Computed values

We ran r2SCAN+rVV10, against HSE06's band edges on a Ru atom occupying a Cu lattice site in CuGaTeSe [I2₁2₁2₁, No. 24] and found that its E_C − E_D is 0.78 eV, its acceptor level position above E_v is 1.16 eV and its deepest defect level measured from the nearest band edge is 0.45 eV. When RaGd₂O₄ [Pnma, No. 62] is calculated with r2SCAN, the modulus of rigidity is 56 GPa and the Young's modulus of elasticity is 145 GPa. We ran RPBE on a (0001)-oriented surface of GaHf₃N₂ [P6₃/mmc, No. 194] and found that its adsorption energy of intact N₂ (RPBE) is -2.60 eV. When CdInSbTe [R3m, No. 160] is calculated with an optimally tuned hybrid with spin-orbit coupling, the computed band gap is 0.60 eV. We ran r2SCAN+U on a (001)-oriented surface of Sr₂MoO₄ [Cmce, No. 64] (on: cation) (remark: with the H2O split) and found that its energy change upon H₂O adsorption on a metal or metalloid ion is -1.46 eV. When Y7Sc24NbO48 [R-3] is calculated with r2SCAN, the ρ_calc is 4.24 g cm⁻³, the decomposition energy (negative if stable) is 45 meV per atom and the atomization energy per atom is 7.13 eV per atom. When thortveitite-type Mg₂P₂O₇ is calculated with r2SCAN+rVV10, the volume is 10.6 Å3/atom. Measurements on Mg2P2O7 (C2/m) find a volume of 10.69 Å³/atom (diffraction). When a neutral Ni monovacancy in NiGa₂O₄ [Imma, No. 74] (at the Ni-rich extreme) is calculated with r2SCAN+U, the E_f is 4.56 eV. We ran r2SCAN+rVV10 on the (211) surface of Au2TiAl [Fm-3m] and found that its surface energy per unit area is 1.60 J/m². We ran HSE06 on SrLuCuS3 [Cmcm] and found that its computed band gap is 2.24 eV. When a (010)-oriented surface of Nb₁₅CoB₁₆ [Cmm2, No. 35] is calculated with r2SCAN, the surface energy per unit area is 3.16 J/m². We ran r2SCAN on Zr₂Co₂Ga [Immm, No. 71] and found that its ΔH_f is -0.39 eV per atom. When Zn12HfTi23O60 [Cm] is calculated with HSE06, the computed band gap is 4.48 eV. We ran PBEsol on Pt₅Ge₂ [C2/c, No. 15] and found that its ΔH_f is -0.35 eV per atom. When a (0001)-oriented surface of ilmenite-type ZnSnO₃ is calculated with r2SCAN, the surface energy per unit area is 0.55 J/m². When Al₄As₃N [P4̄3m, No. 215] is calculated with HSE06, the computed band gap is 0.66 eV. We ran r2SCAN+rVV10 on antifluorite K2Se [Fm-3m] and found that its ρ_calc is 2.35 g cm⁻³, its decomposition energy (negative if stable) is -175 meV per atom and its atomization energy per atom is 2.81 eV per atom. When K2Se (Fm-3m) is measured, the density is 2.29 g/cm³ and the cohesive energy is 2.7 eV per atom (heats of formation). When Ac₃CoO₆ [Cmc2₁, No. 36] is calculated with r2SCAN, the ΔH_f is -3.04 eV per atom. When MoHg₈As₇P₈ [P1, No. 1] is calculated with r2SCAN, the maximum local moment m_max is 1.80 Bohr magnetons, the saturation magnetization is 0.00 T and the min(E_non-FM) − E_FM is -7 meV per magnetic atom. We ran r2SCAN+U on honeycomb layered Na₃BiNi₂O₆ and found that its maximum local moment m_max is 1.70 Bohr magnetons, its saturation magnetization is 0.00 T and its min(E_non-FM) − E_FM is -1 meV per magnetic atom. Experiment gives it an ordered moment of 2.16 μB (for Ni, 2 K, saturation magnetisation per Ni above 8.3 T). We ran r2SCAN on GeSi₃O₈ [P3₂21, No. 154] and found that its compression modulus is 42 GPa. When La3VO6 [Cmc21] is calculated with HSE06, the computed minimum direct band gap is 2.59 eV, the ρ_calc is 5.88 g cm⁻³ and the decomposition energy (negative if stable) is 55 meV per atom. We ran the study of adsorption in HSE06+D4 (starting from r2SCAN's structures) on a (112)-oriented surface of YCuSb₂ [P4/nmm, No. 129] and found that its H* adsorption energy ΔE_ads (hybrid DFT, HSE06+D4) is -0.18 eV. When Fe on W's site in 2H-WS2 [P63/mmc] is calculated with r2SCAN+rVV10, against HSE06's band edges, the E_C − E_D is 1.37 eV, the acceptor level position above E_v is 0.56 eV and the deepest defect level measured from the nearest band edge is 0.56 eV.